Simulation summary

crystal  symmetry  lab value  method  remark  total magnetic moment per atom [μ_B/atom]
Ca2Be3SiAs2  P63/mmc  -  r2SCAN  -  0.00
LiDy4CoO8  C2/m  -  r2SCAN+U  4f moments left out  0.00
tetragonal beryllium telluride  P4/nmm, #129  -  r2SCAN  -  0.00
trigonal K8Nb8V6O39  P-3m1, #164  -  r2SCAN+rVV10  -  0.00
orthorhombic Li2CdCl4  Cmmm, #65  -  r2SCAN+rVV10  -  0.00
LiTi2B5C  Amm2  -  r2SCAN  -  0.00
hexagonal Sc2Pt3Sn3  P6_3/mcm, #193  -  r2SCAN  -  0.00
tetragonal Cs2MnPF  P4/nmm, #129  -  r2SCAN  -  0.00
CsYTa2O7  P4/mmm  -  r2SCAN  -  0.00
rhombohedral AgSn2P2  R-3m, #166  -  r2SCAN  -  0.00
EuMg2Bi2  P-3m1  saturation moment per atom 1.36 μB (trigonal CaAl2Si2-type, single crystal, 2 K, SQUID magnetometry)  PBE  -  1.40
orthorhombic CaEu4F10  Immm, #71  -  r2SCAN  the magnetic order is undecided  1.87